HfMo2O8 (P-3m1, #164) by PBE0-1/3 => calculated band gap 6.44 eV
calcite-type InBO3 by HSE06 => calculated band gap 4.71 eV [experiment: band gap 5.3 eV (calcite type, powder)]
Zr2SiAsTe2 (P-4m2), +1.5% biaxial strain in the (001) plane by HSE06+D3(BJ) (remark: doubtful: it relaxed to a cell whose proportions differ from the given one's by over 8%) => calculated band gap 0.00 eV
NbW3Al4 (Pm, #6), using the Ti3NbAl4 cell parameters by HSE06 => calculated band gap 0.00 eV
CrB-type NbB, under biaxial strain of +4.5% in the (010) plane, other dimensions fixed by HSE06 => calculated band gap 0.00 eV [experiment: unstrained NbB (Cmcm): band gap 0 eV (a metal, no gap)]
BSe (R-3m), +2% biaxial strain in the (0001) plane by LDA => calculated band gap 1.37 eV
LiZnPO4 (I-4) by HSE06 => calculated band gap 6.24 eV
NbPd2 (Immm, #71) by GAM => calculated band gap 0.00 eV
Y2Mn4SnSi3 (Amm2) by HSE06 => calculated band gap 0.00 eV
YClBr2 (C2/m, #12) by HSE06+D3 => calculated band gap 5.28 eV
Mg2SiO4 (I-42d, #122), at 3 gigapascals by HSE06 => calculated band gap 6.78 eV [experiment: Mg2SiO4 (forsterite, Pnma) at ambient pressure: band gap 8.7 eV (300 K, normal-incidence specular reflectance)]
Sc2Mn2RuSn (C2/m) by HISS => calculated band gap 0.00 eV
CaRuAl2 (P4/mmm), on the lattice of CaRuGa2 by HSE12+SOC => calculated band gap 0.00 eV
Mg5Se2Te3 (I-4m2, #119) by LDA => calculated band gap 1.99 eV
Ca2LaTaO6 (R-3, #148), at 20 gigapascals by WC => calculated band gap 3.63 eV
Pt2MgGa (P4/mmm, #123), using the Pt2AgGa cell parameters by HSE06 => calculated band gap 0.00 eV
Ga5As4Sb (R3m), at 3 GPa by PBE0 => calculated band gap 1.32 eV
Na2AcLuS4 (P2/m, #10), using the Na2AcLuSe4 cell parameters by HSE06 => calculated band gap 3.64 eV
Sr2ScRuO6 (Fm-3m, #225), using the Ba2ScRuO6 cell parameters by HSE06 => calculated band gap 1.94 eV
Ga2AlP2As (Imm2, #44) by HSE06 => calculated band gap 2.19 eV
PbZn3TeS3 (Pm) by HSE06 => calculated band gap 2.06 eV
Hf3TiC4 (I4/mmm, #139) by HSE06 => calculated band gap 0.00 eV
BaSrZnN2 (I4mm) by HSE06 => calculated band gap 1.56 eV
Cu2ZnGeS3Te (Cm), +4.5% shear strain between [001] and [010] by HISS+SOC => calculated band gap 1.72 eV
ScAgCr2O8 (I-4m2, #119), at 5 gigapascals by M06 => calculated band gap 2.59 eV
InGa2Sb3 (Pmm2, #25) by HISS => calculated band gap 0.73 eV
Ti3Mo5 (Fmmm) by HSE06 => calculated band gap 0.00 eV
Sc3As2Bi (P-3m1, #164) by r2SCAN => calculated band gap 0.00 eV
Ba3P2O2Se6 (P-3m1, #164) by DD-RSH-CAM+SOC => calculated band gap 2.59 eV
AgZnInSe3 (Cm, #8), using the AgCdInSe3 cell parameters by HSE06 => calculated band gap 0.80 eV
AuPbBi (F-43m, #216) by PBEsol => calculated band gap 0.00 eV
AuAg (C2/m, #12) by MS1 => calculated band gap 0.00 eV